[r²SCAN0] green phase BaEr₂CuO₅: volume = 13.1 Å³/atom [experiment: volume = 13.53 Å³/atom (diffraction)]
[r²SCANh] NaCl-type CaSe: volume = 26.1 Å³/atom
[vdW-DF3-opt2] matlockite-type SrClF (P4/nmm): volume = 19.4 Å³/atom [experiment: volume = 19.74 Å³/atom (diffraction)]
[revTPSS] Tl2Hg3S4 (C2/c): volume = 25.8 Å³/atom [experiment: volume = 25.07 Å³/atom (293 K, diffraction)]
[B3LYP] CdI2-type VCl₂ (P3̄m1) (remark: it relaxed far from the starting structure): volume = 37.9 Å³/atom
[PBE0] B2 LuIr (Pm3̄m): volume = 18.7 Å³/atom [experiment: volume = 18.50 Å³/atom (diffraction)]
[vdW-DF3-opt2] K₃Cu₃Th₂S₇ (Cmcm): volume = 23.0 Å³/atom [experiment: K3Cu3Th2S7 (Pbcn): volume = 23.32 Å³/atom (273 K, diffraction)]
[HSEsol] BiTeCl (P6₃mc): volume = 32.9 Å³/atom
[LAK] ThOTe (P4/nmm) (remark: it relaxed far from the starting structure): volume = 26.0 Å³/atom [experiment: volume = 21.47 Å³/atom (diffraction)]
[PBEsol] hcp Gd (P63/mmc): volume = 30.6 Å³/atom [experiment: volume = 33.10 Å³/atom (diffraction)]
[AM05] La2O2Te (I4/mmm): volume = 21.7 Å³/atom [experiment: volume = 22.26 Å³/atom (diffraction)]
[revPBE+D3] B1 AgF: volume = 15.6 Å³/atom [experiment: volume = 14.89 Å³/atom (diffraction)]
[vdW-DF2] CsInTe₂ (C2/c): volume = 48.1 Å³/atom [experiment: volume = 42.56 Å³/atom (293 K, diffraction)]
[r²SCAN0] D019 YAl₃ (P6₃/mmc): volume = 19.6 Å³/atom
[BLYP] Tl₄CdI₆ (P4/mnc) (remark: it relaxed far from the starting structure): volume = 49.1 Å³/atom [experiment: volume = 37.20 Å³/atom (293 K, diffraction)]
[revPBE] iridarsenite (IrAs2) (P21/c): volume = 18.2 Å³/atom [experiment: volume = 17.34 Å³/atom (diffraction)]
[revPBE+D3] D019 LaAl₃: volume = 21.1 Å³/atom
[HSE06] NiAs-type PtSn (P6₃/mmc): volume = 20.1 Å³/atom [experiment: volume = 19.81 Å³/atom (diffraction)]
[AM05] Cu3Au-type HfRh₃: volume = 14.7 Å³/atom [experiment: volume = 14.96 Å³/atom (diffraction)]
[r2SCAN] YGa (Cmcm): volume = 23.9 Å³/atom [experiment: volume = 23.79 Å³/atom (diffraction)]
[PBE] CeB₆ (Pm3̄m): volume = 10.0 Å³/atom [experiment: volume = 10.16 Å³/atom (338 K, diffraction)]
[revPBE+D3] B33 ZrPt: volume = 18.4 Å³/atom [experiment: ZrPt (Pm-3m): volume = 18.13 Å³/atom (diffraction)]
[PBEsol] CsNbB₂O₆ (Pmn2₁): volume = 14.7 Å³/atom [experiment: volume = 14.58 Å³/atom (diffraction)]
[revPBE] chalcopyrite CdSiP₂: volume = 22.1 Å³/atom